First-principles data

According to GGA-PBE, a (010)-oriented Ba2 La1 Nb1 O6 surface (space group C2/m) (12.3 Å thick film) has a calculated min. direct gap of 2.508 eV.

At the GGA-PBE level, a (0001)-oriented beta-Ge<sub>3</sub>N<sub>4</sub> surface (space group P6<sub>3</sub>/m) (6.2 Å thick film) shows a calculated min. direct gap of 1.171 eV.

According to HSE06@PBE, a (110)-oriented rock-salt RbH surface (12.6 Å thick film) has a calculated min. direct gap of 3.561 eV. Experiment gives bulk RbH (Fm-3m) a band gap of 4.91 eV (powder, optical transmission).

According to WC, the (010) surface of cotunnite-type CaH2 (space group Pnma) (8.9 Å film) has a calculated min. direct gap of 3.358 eV.

At the GGA-PBE level, a (110)-oriented chalcopyrite MgSiP<sub>2</sub> surface (4.1 Å thick film) shows a calculated min. direct gap of 1.578 eV. Measurements on bulk MgSiP2 (chalcopyrite, I-42d) find a band gap of 2.03 eV.

According to MS2, a (11-20)-oriented C1 Ge1 Si2 surface (space group P3m1) (6.8 Å thick film) has a calculated min. direct gap of 0.662 eV.

At the HSEsol level, a (11-20)-oriented ordered Si<sub>0.5</sub>Ge<sub>0.25</sub>Sn<sub>0.25</sub> surface (space group P3m1) (6.2 Å slab, dangling bonds saturated with H) shows a calculated min. direct gap of 3.046 eV.

At the HSEsol level, an isolated sheet of ordered InSe<sub>0.5</sub>S<sub>0.5</sub> (space group P-3m1) (3-layer stack) shows a calculated min. direct gap of 1.743 eV.

At the LDA level, In4Se3S (space group C2/m) shows a calculated min. direct gap of 0.337 eV.

At the LAK level, a (010)-oriented ordered Sn<sub>0.5</sub>Ge<sub>0.5</sub>Te surface (space group Cm) (6.4 Å thick film) shows a calculated min. direct gap of 0.449 eV.

According to HSE06, ordered Hf<sub>0.5</sub>Ti<sub>0.5</sub>O<sub>2</sub> (space group P-42<sub>1</sub>m) has a calculated min. direct gap of 4.004 eV.

According to HSE06@PBE, an isolated sheet of In1 Te1 (space group P6<sub>3</sub>/mmc) (1 ML) has a calculated min. direct gap of 2.226 eV. In experiments on In1 Te1 (P63/mmc), the band gap is 2.1 eV (film, 1 layer, scanning tunnelling spectroscopy).

According to HSE06@PBE, cubic ZnS has a calculated min. direct gap of 3.319 eV. In the lab, ZnS (F-43m) shows a band gap of 3.7 eV (zinc blende).

At the HSE06+D3(BJ)-ATM level, ordered In<sub>0.8</sub>Ga<sub>0.2</sub>P (space group R3m) shows a calculated min. direct gap of 1.290 eV. Measurements on In0.8Ga0.2P (alloy, F-43m) find a band gap of 1.54 eV (single crystal, 300 K, direct, absorption).

At the r²SCAN level, a (110)-oriented Hf1 O4 Sn1 surface (space group I4<sub>1</sub>md) (7.2 Å thick film) shows a calculated min. direct gap of 2.921 eV.

According to GGA-PBE, a (11-20)-oriented ordered In<sub>0.5</sub>Ga<sub>0.5</sub>P<sub>0.5</sub>As<sub>0.5</sub> surface (space group R3m) (8.3 Å thick film) has a calculated min. direct gap of 1.176 eV.

At the HSE06@PBE level, Ga1 In1 O3 (space group R-3) shows a calculated min. direct gap of 3.480 eV. In the lab, Ga1 In1 O3 (β-Ga2O3 type, C2/m) shows a band gap of 3.3 eV (approximate).

At the HSE06@PBE level, hexagonal Na<sub>3</sub>P (remark: doubtful: the k-mesh, or the interpolation on it, may be too coarse) shows a calculated min. direct gap of 1.130 eV.

According to r²SCAN, a (11-20)-oriented Ca1 Ge1 Si1 surface (space group R3m) (9.7 Å thick film) (remark: doubtful: the gap is so narrow that the bands may be crossed or inverted) has a calculated min. direct gap of 0.287 eV.

According to HSE06@PBE, ordered W<sub>0.5</sub>Mo<sub>0.5</sub>STe (space group Cm) has a calculated min. direct gap of 1.499 eV.

According to HSEsol, a (100)-oriented Cu1 Rb1 Te1 surface (space group P4/nmm) (9.4 Å thick film) has a calculated min. direct gap of 1.489 eV.

At the HSE06@PBE level, As1 Br2 Cl1 Sb2 (space group Pmn2<sub>1</sub>) (remark: doubtful: the cell's symmetry or starting geometry may have kept it from a lower structure) shows a calculated min. direct gap of 0.556 eV.

At the r²SCAN level, a (11-20)-oriented ordered Cd<sub>0.5</sub>Hg<sub>0.5</sub>Se<sub>0.25</sub>Te<sub>0.75</sub> surface (space group R3m) (6.9 Å thick film) shows a calculated min. direct gap of 1.261 eV.

According to rSCAN, Al1 Ga1 In1 P3 (space group P3m1) has a calculated min. direct gap of 1.548 eV.